formula; symmetry; system; expt.; theory; remark; result
GaAlSe3; Cc; -; -; PBE; -; directionally averaged hole effective mass (harmonic mean) 1.182 mₑ
zinc-blende AlAs; F-43m; -; band gap = 2.16 eV; PBE; -; theoretical E_g 1.5 eV
WSe2; -; atomically thin sheet, parallel-stacked bilayer, Se on top of W; -; revPBE; -; theoretical E_g 1.4 eV
Pt3SnPbTeS; R3m; 2 + 2 superlattice; -; PBE; -; ΔE_f -0.3 eV per atom
ZrTe2; -; sheet, two layers, turned 180°, Te over Te; -; PBE+D3(BJ); -; electron work function 4.8 eV
face-centered cubic Pb; -; -; a = 4.95 Å (polycrystal, 298 K, X-ray powder diffraction), density = 11340 kg/m³ (sheet); PBE; -; "cell length a 5.051 Å; density 10.68 g/cm^3; average nearest-neighbor distance 3.571 Å; average nearest-neighbor distance around Pb (CN = 12) 3.571 Å"
NiClBr; -; atomically thin sheet, bilayer, one layer rotated by 180°, Cl directly above Br; -; PBE+D3(BJ); doubtful; ionisation energy 5.4 eV
FeMoCo3Pt3; P-4m2, tetragonal; superlattice with a 1 + 1 repeat; -; PBE; -; net spin moment 0.9 Bohr magnetons per atom